compound & symmetry & case & theory & result & measured \\
\hline
Fe$_{3}$Ga & Immm & under uniaxial strain of +2% in the [010] direction & DFT-LDA & N(E) within ~0.2 eV of E$_{F}$ 1.157 states/eV per atom; mean Fermi speed 1.912 10⁵ m/s; spin polarization P close to the Fermi level -7.90 %; largest atomic spin magnetic moment 1.815 μ_B; strain energy E$_{s}$ 1.468 meV atom⁻¹; uniaxial stress (+ tensile, − compressive) 2.717 GPa & unstrained Fe3Ga (Fm-3m): ordered moment = 2.5 μB (for Fe) \\
AgLaPt & P4/nmm & on the lattice of MgLaPt & r²SCAN & N(E) within ~0.2 eV of E$_{F}$ 0.448 states/eV per atom; isotropically averaged Drude plasma energy 4.322 eV; ω$_{p}$ (basal plane) 4.457 eV; unscreened plasma frequency along c 4.038 eV; ρ$_{0λ}$ averaged over transport directions 17.24 10⁻¹⁶ Ω m²; resistivity–mean free path product in the basal plane 17.36 10⁻¹⁶ Ω m² & - \\
AlB2-type ZrB$_{2}$ & - & +1% equibiaxial strain in (10-10) & HSE & N(E) within ~0.2 eV of E$_{F}$ 0.082 states/eV per atom; strain energy E$_{s}$ 3.957 meV atom⁻¹; average in-plane stress (tensile positive) 6.110 GPa & - \\
MgLaZn$_{2}$Ge$_{2}$ & P-3m1 & - & GGA-PBEsol & N(E) within ~0.2 eV of E$_{F}$ 0.334 states/eV per atom; isotropically averaged Drude plasma energy 5.059 eV; ω$_{p}$ (basal plane) 5.776 eV; unscreened plasma frequency along c 3.174 eV; ρ$_{0λ}$ averaged over transport directions 15.12 10⁻¹⁶ Ω m²; resistivity–mean free path product in the basal plane 12.08 10⁻¹⁶ Ω m² & - \\
PdO$_{2}$F & C222$_{1}$ & keeping the NiO$_{2}$F lattice & vdW-DF-C09 & N(E) within ~0.2 eV of E$_{F}$ 0.391 states/eV per atom & - \\
MgSm3Y2 & P4/mmm & - & DFT-LDA & N(E) within ~0.2 eV of E$_{F}$ 6.690 states/eV per atom; spin polarization P close to the Fermi level 79.95 %; largest atomic spin magnetic moment 5.731 μ_B & - \\
cubic perovskite BaFeO$_{3}$ & - & at p = 1.5 GPa & GGA-PBEsol & N(E) within ~0.2 eV of E$_{F}$ 0.228 states/eV per atom; spin polarization P close to the Fermi level -23.86 %; largest atomic spin magnetic moment 2.743 μ_B & - \\
TiIrCu & Cmcm & keeping the TiCoCu lattice & GGA-PBEsol & N(E) within ~0.2 eV of E$_{F}$ 0.449 states/eV per atom & - \\
Ti2ZnGe3 & Amm2 & +1% biaxial strain in the (100) plane & GGA-PBEsol & N(E) within ~0.2 eV of E$_{F}$ 0.505 states/eV per atom; strain energy E$_{s}$ 1.902 meV atom⁻¹; average in-plane stress (tensile positive) 1.929 GPa & - \\
Pd$_{2}$P & Fm-3m & - & DFT-LDA & N(E) within ~0.2 eV of E$_{F}$ 0.663 states/eV per atom; mean Fermi speed 5.805 10⁵ m/s & - \\
HfAuPtZn & F-43m & - & r²SCAN & N(E) within ~0.2 eV of E$_{F}$ 0.446 states/eV per atom; mean Fermi speed 7.427 10⁵ m/s; isotropically averaged Drude plasma energy 6.352 eV; ρ$_{0λ}$ averaged over transport directions 9.602 10⁻¹⁶ Ω m² & - \\
LaSn & Cmcm & - & LAK & N(E) within ~0.2 eV of E$_{F}$ 0.672 states/eV per atom; mean Fermi speed 3.910 10⁵ m/s & - \\